[r2SCAN] MgIn₂Ga₂ intermetallic (space group P4/mbm, tetragonal): worst-axis resistivity scaling figure of merit ρ0 × λ = 10.7 ×10⁻¹⁶ Ω m²
[r2SCAN] Au₅Zn₂ intermetallic (space group Ibam, orthorhombic): mean net atomic charge of Au from Bader analysis = -0.27 e, mean net atomic charge of Zn from Bader analysis = 0.67 e
[r2SCAN] Li₈RhO₆ (lithium rhodium oxide) (space group R-3, rhombohedral): computed direct band gap = 0.24 eV
[r2SCAN] SmTl3 (space group Pm-3m): volume = 27.0 Å³ per atom; vs measured: volume = 26.16 Å³/atom (diffraction)